Cu2BeGeTe4 in I-42m, temperature: 300 | Boltzmann equation in the hybrid HSE06 | mode-averaged phonon linewidth normalized by frequency at 300 K with the HSE06 hybrid functional: 1.0 % | off-diagonal fraction κ$_{OD}$/κ$_L$ at 300 K from phonon Boltzmann transport at the HSE06 level: 0.73 %
Ga$_2$Mg$_2$Te$_2$Se$_3$ in P-3m1, No. 164, carriers: holes | PBEsol, with the gap widened to HSE06's | optical dielectric constant ε$_∞$ with the gap opened to match HSE06: 7.5 | ε$_{static}$ (E$_g$ widened to the HSE06 value): 14.4
L12 Mn3Sb in Pm-3m, (221) surface | r2SCAN | WF: 3.92 eV
ZrNiIn in P-62m | r2SCAN | volume: 17.7 Å³ per atom
Pd$_3$Hf$_2$P$_3$ in Pnma, No. 62 | PBEsol | volume: 15.8 Å³ per atom
Sr$_6$BiAlB$_6$O$_{18}$ in R-3, No. 148 | r²SCAN, of the electrons alone, at long wavelengths | birefringence: 0.045 | refraction index: 1.783
Au$_2$O$_7$Se$_2$ in Pba2, No. 32 | HSE06+D3 | net magnetic moment μ: 0.00 μB/atom
Al$_2$Cu$_2$NbTa in Amm2, No. 38, (100)-oriented surface | r2SCAN | surface formation energy: 2.28 J/m2
ReV$_3$ in Fm-3m, No. 225, (110)-oriented surface | r2SCAN | surface formation energy: 3.08 J/m2
ZrO$_2$ in P4$_2$/nmc, No. 137 | HSE06 | calculated E$_g$ (direct): 5.84 eV | D$_{calc}$: 6.11 g cm⁻³ | energy relative to competing phases: 33 meV atom⁻¹; vs lab value: density 6.09 g/cm³ (tetragonal, ceramic, Y2O3-stabilised); ZrO2 (tetragonal, P42/nmc): smallest direct gap 5.87 eV (film, nanostructure, 5 nm layers in Al2O3 nanolaminate, Al2O3 absorption subtracted, optical transmission and reflection)
double perovskite MnSr$_2$TeO$_6$ in P2$_1$/c, No. 14 | r2SCAN | net magnetic moment μ: 0.00 μB/atom
GdGaO3 in Pnma | harmonic phonons in HSE06 (as a correction to r²SCAN's, with PBEsol's Born charges) | rms vibrational amplitude of gallium along a single axis at 298 K with the HSE06 hybrid functional: 0.06 Å | gallium phonon band centre (HSE06 hybrid functional): 239 cm⁻¹
In$_4$Co$_2$Sc$_3$ in P-6, No. 174 | r²SCAN+rVV10 (remark: the magnetic order is undecided) | net magnetic moment μ: 0.07 μB/atom
layered NbLiO$_2$, gap: own, wavelength: 589, thickness: 500 | r²SCAN with independent particles and r²SCANh's gap | polarization-dependent absorption edge shift: 0.53 eV | α at λ = 589 nm: 0.00 per μm | photovoltaic efficiency limit for an absorber thickness of 500 nm: 14.3 % | independent-particle electronic dielectric constant: 7.76
Mn$_2$Cr$_3$TiB$_4$ in Amm2, No. 38 | r2SCAN | volume: 9.4 Å³ per atom
MoTeSe in P-3m1, No. 164 | Slack's formula on r²SCAN+D4's elastic constants | lattice thermal conductivity at 300 K from the Slack model: 5.4 W m⁻¹ K⁻¹
alpha-GaO$_2$H in Pnma, No. 62 | HSE06 | net magnetic moment μ: 0.00 μB/atom
CdNdAsO in P4/nmm, No. 129 | Boltzmann equation in r²SCAN+rVV10 | Wigner coherence term as a fraction of the total lattice thermal conductivity at 300 K (r2SCAN, Boltzmann transport): 2.88 % | κ$_L$,max/κ$_L$,min at 300 K (r2SCAN, BTE): 2.02 | lattice contribution to the thermal conductivity along the least conducting axis at 300 K, calculated by solving the BTE with the r²SCAN functional: 2.38 W m⁻¹ K⁻¹ | r2SCAN BTE mode-averaged phonon linewidth normalized by frequency at 300 K: 2.25 % | isotropically averaged lattice contribution to the thermal conductivity at 300 K (vdW-corrected r2SCAN): 4 W m⁻¹ K⁻¹
FeTlBr$_3$ in Pnma, No. 62 | r²SCAN+rVV10 | D$_{calc}$: 6.09 g cm⁻³ | energy relative to competing phases: -24 meV atom⁻¹ | cohesive energy (E$_{coh}$): 3.15 eV atom⁻¹
SmFe2Co2B in Cmm2 | r2SCAN | enthalpy of formation: -0.19 eV atom⁻¹
SnGaZnSb$_3$ in C222$_1$, No. 20 | r²SCAN+rVV10 | calculated E$_g$ (direct): 0.27 eV
Pd$_4$Fe$_3$ in C2/m, No. 12, (111)-oriented surface | r2SCAN | surface formation energy: 1.79 J/m2
MnNiLu$_2$O$_6$ in P2$_1$/c, No. 14 | Boltzmann equation in r²SCAN+U | relative contribution of phonon coherences to the lattice thermal conductivity at 300 K (BTE, r2SCAN+U): 5.82 % | mean phonon Γ/ω at 300 K (r2SCAN+U BTE): 1.76 %
MnSeO3 in Pnma | r²SCAN+U | volume: 12.4 Å³ per atom; vs lab value: volume 12.33 Å³/atom (diffraction)
SnGd$_2$I$_2$ in P-3m1, No. 164 | r²SCAN+rVV10 | shear modulus G: 13 GPa | E: 33 GPa
Fe$_2$MgCu$_3$O$_8$ in C2/m, No. 12 | Meep, on r²SCAN+U | polarization extinction ratio (PER) of the wire grid at 248 nm: 15.0 dB | optical transmission through the wire-grid polarizer (WGP) at 248 nm: 44 %
GaScO$_3$ in C2/m, No. 12 | r2SCAN | bulk modulus B$_0$: 160 GPa
cristobalite-like GeSe$_2$ in I-42d, No. 122, bands: hse06, direction: fastest, kelvin: 300, field: 20, length: 50, deformation: 0.5 | ensemble Monte Carlo (on r²SCAN's valleys corrected by HSE06, with an input set by hand) (remark: with an input chosen by hand) | transient electron drift velocity averaged over the initial 50 nm at 20 kV/cm: 0.15 10⁷ cm/s | electron mobility parallel to the electric field (Monte Carlo): 83 cm²/Vs
GaAgTe$_2$ in I-42d, No. 122 | r²SCAN+rVV10 | piezoelectric d coefficient for hydrostatic loading: 0.0 pC/N | highest piezoelectric charge constant in shear: 3.41 pC/N | max. thickness-shear k²: 0.3 %
HfPS in Immm, No. 71 | Boltzmann equation in r²SCAN (remark: without scattering by electrons; metallic, and in good metals electrons carry most of the heat; the lattice part leaves out scattering by electrons, so may be too high) | κ$_L$,max/κ$_L$,min at 300 K (r2SCAN, BTE): 1.53 | lattice contribution to the thermal conductivity along the least conducting axis at 300 K, calculated by solving the BTE with the r²SCAN functional: 13.35 W m⁻¹ K⁻¹ | average lattice thermal conductivity at 300 K (r2SCAN): 17.97 W m⁻¹ K⁻¹
Tl$_2$Au$_3$Te$_2$ in I2$_1$3, No. 199 | r²SCAN+rVV10 | plasma frequency ω$_p$ along a: 3.22 eV | Drude plasma frequency for E ∥ b: 3.22 eV | Drude plasma frequency for E ∥ c: 3.22 eV | largest principal plasma frequency: 3.22 eV
Zn$_2$Cd$_3$TeSe$_4$ in Imm2, No. 44 | strained cells' levels (r²SCAN, without spin-orbit coupling) | electron deformation potential: 4.9 eV